Calculated properties

| crystal | symmetry | case | experiment | functional | remark | result |
|---|---|---|---|---|---|---|
| CaPt(CN)4 | P4/mmm | - | - | r2SCAN meta-GGA | - | theoretical minimum direct energy gap 1.33 eV |
| ordered Sc0.5Al0.5N | I4_1/amd | - | - | HSEsol | - | ΔHf -1.71 eV/atom |
| Ca2YMo3O8 | R-3m | - | - | r2SCAN+U | - | maximum atomic magnetic moment μ_max 1.79 Bohr magnetons; saturation magnetization 0.00 T; E(lowest non-FM order) − E(FM) -49 meV per magnetic atom |
| LuCuSn | P6_3mc | - | - | r2SCAN meta-GGA | - | V/N 20.4 Å³ per atom |
| Li2CdGeSe4 | I-42m | - | - | DD-RSH-CAM with spin-orbit coupling | - | offset of the lowest direct gap above the band gap calculated with DD-RSH-CAM 0.00 eV |
| BaBe2TiO5 | R3m | - | - | r2SCAN meta-GGA | - | net spin moment 0.00 μB/atom |
| Ra2BaUO6 | P2_1/c | - | - | HSE06 hybrid DFT | - | theoretical minimum direct energy gap 4.06 eV |
| BaSrOSe | P4/nmm | - | - | r2SCAN meta-GGA | - | V/N 27.1 Å³ per atom |
| CsAuTe | Pmma | - | - | HSE06 with spin-orbit coupling | - | HSE06 direct–fundamental gap difference including SOC 0.00 eV; decrease in the HSE06 bandgap on including SOC 0.13 eV |
| MgMn2P2 | P4mm | - | - | r2SCAN+rVV10 | - | V/N 18.5 Å³ per atom |
| LuYCl6 | R3 | - | - | DD-r2SCANH with spin-orbit coupling | - | DD-r²SCANH Eg(min. direct) − Eg(fundamental) 0.18 eV |
| VMnP | P-62m | - | - | r2SCAN meta-GGA | - | V/N 12.1 Å³ per atom |
| Fe2O(AsO4) | I4_1/amd | - | - | r2SCAN meta-GGA | - | theoretical minimum direct energy gap 0.57 eV |
| Cs2BiTaO6 | Fm-3m | - | - | HSE06 hybrid DFT | - | ΔHf -1.63 eV/atom |
| NiRhZnGa | F-43m | - | - | r2SCAN meta-GGA | - | ρ 9.75 g cm⁻³; cohesive energy 4.08 eV/atom; Fermi-level density of states 0.51 per eV per atom |
| Zr5B6H4 | R-3m | - | - | DFT (PBE) | - | bulk modulus 195 GPa |
| Li2Si2O5 | Ccc2 | - | - | G0W0@r2SCAN | - | lowest direct r2SCAN+G0W0 bandgap 9.09 eV; offset of the smallest direct gap above the band gap in G0W0 starting from r2SCAN 0.12 eV |
| BaCu2Mn2S4 | P2/m | - | - | r2SCAN meta-GGA | - | ρ 4.22 g cm⁻³; energy above the convex hull of competing phases 9 meV per atom; cohesive energy 4.24 eV/atom |
| NaRuAsO6 | C2 | - | - | r2SCAN meta-GGA | - | V/N 12.3 Å³ per atom |
| CuCl2 | Pbca | - | CuCl2 (monoclinic layered, C2/m): ordered moment = 0.5 μB (for Cu, 2 K, neutron powder diffraction) | r2SCAN meta-GGA | the magnetic order is undecided | maximum atomic magnetic moment μ_max 0.58 Bohr magnetons; saturation magnetization 0.00 T; E(lowest non-FM order) − E(FM) -1 meV per magnetic atom |
| ordered Al2Te0.5S2.5 | Imm2 | - | - | HSEsol | - | ΔHf -1.09 eV/atom |
| Fe2IrSi | F-43m | transition: Curie | - | r2SCAN linear response | - | mean-field TC from linear-response exchange parameters 1429 K; θCW (linear response) 1324 K; energy width of the spin-wave dispersion from a linear-response (LR) calculation 579 meV; spin-wave stiffness D from linear response 562 meV Å² |
| SiOBr2 | I-4 | - | - | HSE06 hybrid DFT | - | theoretical minimum direct energy gap 6.13 eV |
| CoCrF6 | P-1 | transition: Curie | - | r2SCAN+U fit to orders | - | Weiss constant from a fit to ordered spin states -323 K; magnon bandwidth W from a fit to the energies of magnetic configurations 51 meV; magnon stiffness by total-energy mapping analysis 529 meV Å² |
| KCd4Bi3 | P4/mmm | - | - | r2SCAN meta-GGA | - | ΔHf -0.16 eV/atom |
| BeGeV2O8 | P-4 | - | - | r2SCAN meta-GGA | - | V/N 17.0 Å³ per atom |
| Ni3SiSe | P2_1/m | compare: mixture | - | DFT (PBE) | - | equilibrium volume V0 (GGA-PBE) 14.52 Å³ per atom; PBE formation energy -0.410 eV/atom; largest local magnetic moment in PBE 0.00 Bohr magnetons |
| CsK2Au3Sb2 | R-3m | - | - | r2SCAN+rVV10 | - | energy release (−ΔE) on reactive uptake of O2 5.39 eV per molecule; first-step O2 uptake by mass 3.8 % |
| Zr2Co3Ga | R-3m | - | - | r2SCAN meta-GGA | - | ρ 8.05 g cm⁻³; energy above the convex hull of competing phases 62 meV per atom; cohesive energy 5.07 eV/atom; Fermi-level density of states 0.80 per eV per atom |
| Dy2Ga7Ge5 | P1 | - | - | r2SCAN meta-GGA | - | V/N 22.4 Å³ per atom |
| CsBaAs2P5 | P2_1/m | spin-unpolarized | - | r2SCAN+rVV10 | - | ρ 3.34 g cm⁻³; cohesive energy 3.53 eV/atom |
| Y2Te3 | Cmcm | - | - | r2SCAN meta-GGA | - | ΔHf -1.63 eV/atom |